Computed values

At the r²SCAN level, the Cs2PaF7(001) surface [No. 15] (thickness t = 13.9 Å) shows a calculated band gap of 4.65 eV.
At the r²SCAN level, a (100) film of YInGaN3 (thickness ≈ 11 Å, indices referred to the ordered cell, As substituted for the outermost N) shows a calculated band gap of 0.00 eV.
At the HSE level, MgCdZn2Se2S2 [Cm] shows a calculated band gap of 2.34 eV.
At the GGA-PBEsol level, Mg2CdZnSe4 [No. 156] shows a calculated band gap of 1.21 eV.
At the HSE level, the (10-10) surface of delafossite AgAlO2 [R-3m] (5.8 Å film) shows a calculated band gap of 0.00 eV. Measurements on bulk AgAlO2 (3-layer polytype, R-3m) find a band gap of 3.2 eV (powder, diffuse reflectance).
At the HSE level, a (001) film of Nb2Cu (~9 Å thick) shows a calculated band gap of 0.00 eV.
According to GGA-PBEsol, NbPt2Pd6 [C2/m] has a calculated band gap of 0.00 eV.
According to LDA, a (100) film of MgZrSb (about 11 Å thick (on the ordered crystal's own axes), with Zn for the outermost Mg) has a calculated band gap of 0.00 eV.
At the r2SCAN+rVV10 level, the InAl4N2P3(11-20) surface [No. 160] (thickness t = 7.3 Å) shows a calculated band gap of 1.44 eV.
According to LDA, the LaCu2GaGe(100) surface [No. 129] (thickness t = 4.2 Å) has a calculated band gap of 0.00 eV.
At the HISS level, the Sc2ZnAl3(10-10) surface [No. 194] (thickness t = 9.2 Å) shows a calculated band gap of 0.00 eV.
According to GGA-PBEsol, a (001) film of Co2Pt (around 11 angstroms thick, outermost cobalt swapped out for iron) has a calculated band gap of 0.00 eV.